Calculated properties

r2SCAN0 gives monoclinic In4Al2As5Sb (Cm, #8) a calculated smallest direct gap of 1.331 eV.
PBE0 gives CuTl5Se8 (P-42m) a calculated band gap of 0.8 eV.
DFT (LDA) gives rhombohedral ordered ZnSn0.5Ge0.5O3 (R3, #146) a hole mass (harmonic mean over directions) of 2.846 m_e.
DFT-PBE gives rhombohedral Hg (R-3m, #166) an elastic constant C44 of 5.89 GPa.
vdW-DF-cx gives TiW (Cmmm) (+2% biaxial strain in the (010) plane) a calculated band gap of 0.0 eV.
PBE+D3 predicts that orthorhombic PbCdO2 (Pmma, #51) (remark: doubtful: it includes the strain energy of another functional's geometry) has a formation energy of -1.0 eV per atom.
SevenNet-l3i5 (machine-learned potential) gives body-centered cubic Ta a volume of 18 Å³ per atom. When Ta (Im-3m) is measured, the volume is 18.01 Å³/atom (diffraction).
PBEsol+D3(BJ) gives InGaNSb (R3m) a calculated band gap of 0.0 eV.
LAK predicts that tetragonal ordered PbZr0.5Ti0.5O3 (P4mm, #99) has a formation energy of -2.8 eV per atom.
DFT-PBEsol gives cubic LaAlO3 (Pm-3m, #221) (+2% uniaxial strain along [110], other dimensions held) a mean electron effective mass of 0.52 electron masses.
DFT-PBEsol gives Li8SnO6 (R-3) (-2% biaxial strain in the (10-10) plane) (remark: doubtful) a hole mass (harmonic mean over directions) of 1.570 m_e.
DFT (LDA) gives orthorhombic Ni5AuSn2 (Amm2, #38) (at 5 GPa) a density of states within about 0.2 eV of the Fermi level of 0.563 states/eV per atom.
DFT-r2SCAN gives orthorhombic Bi3N5 (Imm2, #44) a density of states within about 0.2 eV of the Fermi level of 0.321 states/eV per atom.
PET-MAD-S 1.6 (machine-learned potential) gives cubic AgCuPdGe (F-43m, #216) a lowest optical phonon at the zone centre (negative if imaginary) of 109.4 cm⁻¹.
SevenNet-0 (machine-learned potential) predicts that cubic LiMn2S4 (Fd-3m, #227) (-2.25% uniaxial strain along [110]) has an energy relative to the unstrained cell of 1.362 meV/atom and a uniaxial stress, positive in tension of -1.131 GPa.
DFT-PBE gives orthorhombic ordered Hf0.5Zr0.5NbN2 (Pmmm, #47) (+0.75% biaxial strain in the (100) plane) a volume of 11 Å³ per atom.
DFT-PBEsol gives tetragonal Fe6PtCu (P4/mmm, #123) (on the lattice of Fe6PtAu) a mean distance to the nearest neighbour of 2.574 Å and a mean distance from the Cu site to its 12 nearest neighbours of 2.578 Å.
DFT-PBE predicts that cubic NbZn2 (Fd-3m, #227) has a formation energy of -0.2 eV per atom.
DFT-r2SCAN predicts that Sr2Pd2In (C2/c) has a density of states within about 0.2 eV of the Fermi level of 0.373 states/eV per atom.
MACE-MPA-0 (machine-learned potential) predicts that MnFe2 (P-3m1) (remark: without LO-TO splitting) has a highest zone-center phonon frequency of 228 cm⁻¹.
DFT-PBE predicts that GeSiN2O (Cc) has a calculated band gap of 4.0 eV.
PET-OMAD-S (machine-learned potential) predicts that trigonal Ti2WCN2 (P3m1, #156) has a shear modulus (Hill average) of 143.7 GPa, a Young's modulus (Hill average) of 366.8 GPa, an elastic constant C11 of 457.8 GPa, an elastic constant C12 of 151.0 GPa, an elastic constant C13 of 209.0 GPa and an elastic constant C33 of 409.3 GPa.
DFT (LDA) gives rhombohedral ordered Sr0.5Ca0.5O (R-3m, #166) a formation energy of -3.2 eV per atom.
PBE+D3(BJ) gives orthorhombic AuHg3O2 (Pmma, #51) a density of 12.22 g/cm³, a mean distance to the nearest neighbour of 2.204 Å, a lattice constant a of 6.557 Å, a lattice constant b of 6.969 Å, a lattice constant c of 4.940 Å and a mean distance from the Au site to its 2 nearest neighbours of 2.055 Å.
DFT-PBE predicts that SnSiGe2 (P3m1) (at 3 GPa) has a density of states within about 0.2 eV of the Fermi level of 0.086 states/eV per atom.
DFT (LDA) gives tetragonal ordered SnSe0.5Te0.5 (P4/mmm, #123) (on the lattice of Ge2SeTe) a density of states within about 0.2 eV of the Fermi level of 0.095 states/eV per atom.
WC gives trigonal GaY2N3 (P3m1, #156) a mean electron effective mass of 0.20 electron masses.
DFT-PBEsol predicts that tetragonal CoFePdNi5 (P4/mmm, #123) has a calculated band gap of 0.0 eV.
DFT-PBEsol predicts that tetragonal HfZr2NbO8 (P-4m2, #115) (at 4 GPa) has a volume of 11 Å³ per atom.
DFT-PBEsol predicts that Ag3Cu3Sn2 (Pm) (-0.75% biaxial strain in the (001) plane) has a calculated band gap of 0.0 eV.
SevenNet-0+D3(BJ) (machine-learned potential) predicts that Mo4Se5Te3 (Pm) (-1.5% biaxial strain in the (001) plane) has a volume of 22 Å³ per atom.
PBE0 predicts that orthorhombic K3RbSeTe4 (Imm2, #44) has a calculated band gap of 1.8 eV.